Calculated properties

AlB₃N₃P (Pmm2, #25), external pressure of 4.5 GPa by PBEsol+D3 → calculated direct gap E_g,dir 1.052 eV
Al₃BN₄ (P-43m, #215) by GW (G0W0@PBEsol) → calculated direct gap E_g,dir 4.670 eV
ZnHgS₂ (P3m1, #156), (0001)-plane biaxial strain: -1.6% by PBE → calculated direct gap E_g,dir 0.243 eV
Hf₃SiO₈ (C2/m, #12) by HSE06 → calculated direct gap E_g,dir 4.373 eV
ZrHfO₄ (Pmmn, #59), uniaxially strained by +2% along [010] by BLYP → calculated direct gap E_g,dir 4.086 eV
Si₂P₂O (Cmc2₁, #36), (001)-plane biaxial strain: +2%, cell clamped out of plane by TPSS → calculated direct gap E_g,dir 2.041 eV
AlGaSb₂ (R3m, #160), (0001)-plane biaxial strain: -3%, cell clamped out of plane by HSE06@PBE → calculated direct gap E_g,dir 1.514 eV
Zn₂HgCdS₄ (P3m1, #156), (0001)-plane biaxial strain: +2.4% by PBEsol → calculated direct gap E_g,dir 0.690 eV
Ge₂Si (Imm2, #44), external pressure of 4 GPa by GFN1-xTB (tight binding) → calculated direct gap E_g,dir 0.607 eV
alpha-GeTe by GW (G0W0@PBEsol) → calculated direct gap E_g,dir 0.508 eV
GeSiO₄ (I-4, #82) by HSE06@PBE → calculated direct gap E_g,dir 6.430 eV
ScBi2GaO6 (R3) by PBEsol → calculated direct gap E_g,dir 3.131 eV
AlIn₃P₄ (Cm, #8) by HSE06@PBE → calculated direct gap E_g,dir 1.809 eV [observed: AlIn3P4 (alloy, P63mc): band gap 2.05 eV (nanostructure, 300 K, cathodoluminescence)]
SnS (Pnma), +2% uniaxial strain along [001], other dimensions held by PBE → calculated direct gap E_g,dir 0.796 eV [observed: unstrained SnS (orthorhombic, Pnma): smallest direct gap 1.3 eV (approximate)]
Zr2Br3Cl5 (P1), +1% biaxial strain in the (001) plane by HSE06 → calculated direct gap E_g,dir 4.245 eV
Pb₃SSe₂ (P-3m1, #164) by HSE06@PBE → calculated direct gap E_g,dir 0.565 eV